Simulation summary

Na₇Lu₈PdS₁₆ (C2/m) | DFT-HSE06 | cell volume per atom 22 A^3/atom
CoGa₃ (P4₂/mnm), no spin | DFT-r2SCAN | cell volume per atom 15 A^3/atom; vs experiment: CoGa3 (P42/mnm): volume 15.60 Å³/atom (diffraction)
Zn3Ta2O8 (C2/c) | DFT-r2SCAN | cell volume per atom 12 A^3/atom; vs experiment: volume 12.26 Å³/atom (diffraction)
Ba₂CuO₂I (R3̄m) | r2SCAN+rVV10 | cell volume per atom 27 A^3/atom; vs experiment: Ba2CuO2I (P21/m): volume 28.10 Å³/atom (diffraction)
SrAlGeH (P3m1) | r2SCAN+rVV10 | cell volume per atom 19 A^3/atom
zinc-blende GaAs (F-43m) | DFT-r2SCAN | cell volume per atom 23 A^3/atom; vs experiment: volume 22.59 Å³/atom (diffraction)
SrCo₂Ge₂ (I4/mmm) | r2SCAN+rVV10 | cell volume per atom 18 A^3/atom
Y₂AsSe (P4/mmm) | r2SCAN+rVV10 | cell volume per atom 24 A^3/atom
LiRhIn₂ (Fm3̄m) | r2SCAN+rVV10 | cell volume per atom 17 A^3/atom
SrIr2Ge2 (I4/mmm) | r2SCAN+rVV10 | cell volume per atom 19 A^3/atom